Calculations on orthorhombic FeSn$_2$ (Fmmm, No. 69) (uniaxially strained by +2% along [001]) with DFT (PBE) yield a volume per atom of 19.4 Å³ per atom. In the lab, unstrained FeSn2 (I4/mcm) shows a volume of 18.97 Å³/atom (diffraction).
Calculations on hexagonal LiCaGa (P-6m2, No. 187) (in the LiCaSn lattice) with DFT (PBEsol) yield a lowest q = 0 optical phonon frequency ν$_{opt}$ (minus sign if imaginary) of 44.99 1/cm.
Calculations on NiO (R-3m) with LDA+U yield a volume per atom of 8.3 Å³ per atom. Experiment gives NiO (Fm-3m) a volume of 9.12 Å³/atom (diffraction).
With SevenNet-0 (machine-learned potential), we obtain for rhombohedral ordered FeSn$_{0.25}$Si$_{0.75}$ (R3, No. 146) (uniaxially strained by +0.5% along [0001]) a volume per atom of 12.6 Å³ per atom.